Computed values

With HSE06, we obtain for Li2CdGeS4 (space group Pmn21) an energy of formation of -0.96 eV per atom.
In experiments on Mg2Si (Fm-3m), the zone-centre TO phonon is 278 cm⁻¹ (infrared absorption maximum). Calculations on antifluorite dimagnesium silicide with BEEF-vdW yield a TO phonon at Γ of 275 cm⁻¹.
Experiment gives Al2Gd (Fd-3m) a saturation moment per atom of 2.33 μB (C15). With r²SCAN0, we obtain for Al$_{2}$Gd (space group Fd$\bar{3}$m, cubic) (remark: in its own antiferromagnetic order) a net moment of 0.00 μB per atom.
Calculations on δ-diyttrium trisulfide (space group P2$_{1}$/m, monoclinic) with BEEF-vdW yield a lattice constant a of 10.235 Å, a lattice constant b of 4.047 Å, a lattice constant c of 17.754 Å and a cell angle β of 98.57 degrees.
As measured, MgMoO4 (C2/m) has a formation enthalpy of -1400.8 kJ/mol (298 K). Calculations on beta-magnesium molybdate with RPBE yield an energy of formation of -2.22 eV per atom.
In experiments on Mn3Si (Fm-3m), the formation enthalpy is -110.5 kJ/mol (cubic, 298 K). With r²SCANh, we obtain for Mn3Si (space group Fm-3m) an energy of formation of -0.07 eV per atom.
Measurements on PdSe2 (Pbca) find a volume of 21.20 Å³/atom (diffraction). Calculations on orthorhombic palladium diselenide with BEEF-vdW yield a volume of 24.4 Å³ per atom.
Experimentally, AlVMn2 (Fm-3m) has a saturation moment per atom of 0.485 μB (L21, 5 K). Calculations on full-Heusler AlVMn$_{2}$ with optB88-vdW yield a net moment of 0.50 μB per atom.
Measurements on PbTe (Fm-3m) find a shear modulus of 21.1 GPa (300 K, from measured sound speeds, ultrasonic pulse-echo), a Young's modulus of 58 GPa, a Poisson's ratio of 0.28 (300 K, from measured sound speeds, ultrasonic pulse-echo), a C11 of 105.3 GPa (single crystal, 300 K) and a C12 of 7.64 GPa (single crystal, 303.2 K). Calculations on altaite (lead monotelluride) with PBEsol yield an isotropic shear modulus of 27.3 GPa, an isotropic Young's modulus of 68.1 GPa, an isotropic Poisson's ratio of 0.248, an elastic constant C11 of 126 GPa, an elastic constant C12 of 4.4 GPa and an elastic constant C13 of 4.4 GPa.
With r2SCAN, we obtain for L21 VRu$_{2}$Ge a volume of 13.5 Å³ per atom.
In the lab, In4Te3 (Pnnm) shows a = 12.756, b = 15.63, c = 4.441 Å (diffraction, on the paper's own axes). With HSE06, we obtain for tetraindium tritelluride (space group Pnnm, orthorhombic) a lattice constant a of 13.126 Å, a lattice constant b of 15.170 Å and a lattice constant c of 4.578 Å.
Calculations on chalcopyrite manganese germanium diarsenide with LAK yield an energy of formation of -0.22 eV per atom.